Computed values

1. AgCuTa2O6 (space group R32), -1% uniaxial strain along [0001]: PET-OMat-S (machine-learned potential) atomic volume 12 Å³ per atom
2. Cd1 Hg1 S4 Zn2 (space group Cm, #8), -2% biaxial strain in the (100) plane: AM05 atomic volume 22 Å³ per atom
3. quartz-type GeO2: rigid-ion Morse (force field) atomic volume 17 Å³ per atom; vs experiment: volume = 13.54 Å³/atom (298 K, diffraction)
4. Al2 Nb1 O8 Ta1 (space group Pnc2, #30), -0.75% biaxial strain in the (100) plane: DFT-r2SCAN atomic volume 10 Å³ per atom
5. moncheite (PtTe2): r²SCAN+rVV10 atomic volume 25 Å³ per atom; vs experiment: volume = 24.43 Å³/atom (diffraction)
6. Ba2 Nb1 S6 Sc1 (space group Fm-3m, #225): DFT-r2SCAN atomic volume 24 Å³ per atom
7. YV2CoH6 (space group Amm2): DFT (LDA) atomic volume 8 Å³ per atom
8. Cr1 Hf1 Zr2 (space group Pmmm, #47), -1% biaxial strain in the (010) plane: DFT-PBEsol atomic volume 19 Å³ per atom
9. Cu1 S2 (space group Pa-3, #205): PET-OMat-S (machine-learned potential) atomic volume 16 Å³ per atom; vs experiment: volume = 16.17 Å³/atom (diffraction)
10. C1 Ge2 Si2 Sn1 (space group P3m1, #156), +1% biaxial strain in the (0001) plane: PET-MAD-S 1.6+D3(BJ) (machine-learned potential) atomic volume 19 Å³ per atom
11. Al1 Ga2 In1 S6 (space group R3, #146), -1.5% uniaxial strain along [11-20]: SevenNet-l3i5+D3(BJ) (machine-learned potential) atomic volume 19 Å³ per atom
12. ordered InAs0.25P0.75 (space group Cc, #9): DFT-PBE atomic volume 27 Å³ per atom
13. Ge2 Th1 (space group I4_1/amd, #141): DFT-r2SCAN atomic volume 23 Å³ per atom
14. 1T-HfSe2 (space group P-3m1), -1.5% biaxial strain in the (0001) plane: r²SCAN+rVV10 atomic volume 25 Å³ per atom
15. Fe3 Li2 O8 Te1 (space group P6_3mc, #186), +1.5% biaxial strain in the (0001) plane: MACE-MPA-0 (machine-learned potential) atomic volume 11 Å³ per atom
16. Co8 Nb1 Ti3 (space group P-4m2, #115): DFT-PBEsol atomic volume 12 Å³ per atom
17. La1 O6 V2 Y1 (space group Pmn2_1, #31): DFT-PBEsol atomic volume 11 Å³ per atom
18. O8 Ta1 V2 W1 (space group Cmm2, #35): SevenNet-l3i5 (machine-learned potential) (remark: not the ground state; doubtful: it relaxed to a cell whose proportions differ from the given one's by over 8%) atomic volume 12 Å³ per atom
19. B4 N3 P1 (space group P-43m, #215): DFT-r2SCAN atomic volume 7 Å³ per atom
20. β-Ga2O3 (space group C2/m, #12): CHGNet 0.3.0 (machine-learned potential) atomic volume 11 Å³ per atom; vs experiment: volume = 10.44 Å³/atom (273 K, diffraction)
21. Ga1 In2 Sb3 (space group Imm2, #44): PBE+rVV10L atomic volume 34 Å³ per atom
22. C1 Cr2 N1 Nb1 Ru1 (space group Pm, #6), +1% biaxial strain in the (001) plane: DFT-PBE atomic volume 11 Å³ per atom
23. Co1 Mo2 (space group Fm-3m, #225), at 6 GPa: DFT (LDA) atomic volume 15 Å³ per atom
24. Ba2 O6 Sn1 Ti1 (space group Pmm2, #25): CHGNet 0.3.0+D3(BJ) (machine-learned potential) atomic volume 14 Å³ per atom